1. RuIrSi2 (P4/mmm, no. 123): SCAN N(E) within ~0.2 eV of E_F 0.548 states/eV per atom, average band velocity magnitude at E_F 4.069 10⁵ m/s
2. SbAl3As4 (P-43m, no. 215): PET-MAD-S 1.6 (machine-learned potential) wavenumber of the lowest-lying optical phonon at the Brillouin zone centre (negative if imaginary) 29.47 1/cm
3. NiOs3Al4 (Im-3m, no. 229): PBEsol polycrystalline longitudinal sound velocity 5.649 km/s, S-wave velocity of the polycrystalline material 2.995 km/s, Debye temperature (elastic) 422.6 K
4. Heusler ScPd2In (Fm-3m, no. 225): r2SCAN N(E) within ~0.2 eV of E_F 0.465 states/eV per atom, average band velocity magnitude at E_F 6.856 10⁵ m/s
5. BaPbMo2O8 (I-4, no. 82): PBEsol bulk modulus B 69 GPa
6. niccolite (nickel arsenide), -1.5% uniaxial strain parallel to [0001]: PBEsol calculated E_gap 0.00 eV [experimental value: unstrained NiAs (niccolite, P63/mmc): band gap = 0 eV (metallic, no gap)]
7. RhPt (P4/mmm, no. 123): LDA (remark: doubtful: it includes the strain energy of another functional's geometry) enthalpy of mixing ΔH_mix with respect to pure Fm-3m platinum and Fm-3m rhodium -15.75 meV/atom
8. AuLi (P6_3/mmc, no. 194): PBEsol (remark: doubtful) average band velocity magnitude at E_F 7.838 10⁵ m/s
9. ZrSiC2 (P3m1, no. 156), -4.5% (0001) biaxial strain, out-of-plane dimension fixed: PBE calculated E_gap 0.25 eV
10. Na3As-type sodium phosphide: PBE+D3 volume per atom 22.5 Å3/atom [experimental value: volume = 23.32 Å³/atom (165 K, diffraction)]
11. InAlP2 (P-4m2): PET-OMAD-S (machine-learned potential) elastic stiffness c44 43.81 GPa, Poisson's ratio (Voigt–Reuss–Hill average) 0.300, empirically estimated Vickers hardness 5.109 GPa, polycrystalline longitudinal sound velocity 5.649 km/s, S-wave velocity of the polycrystalline material 3.018 km/s, Debye temperature (elastic) 354.1 K
12. niobium diarsenide (C2/m, no. 12): PET-OMAD-S (machine-learned potential) (remark: without LO-TO splitting) maximum zone-center phonon frequency (no LO-TO splitting) 276 1/cm [experimental value: highest zone-centre phonon = 300 cm⁻¹ (monoclinic, single crystal, 10 K, polarized Raman scattering)]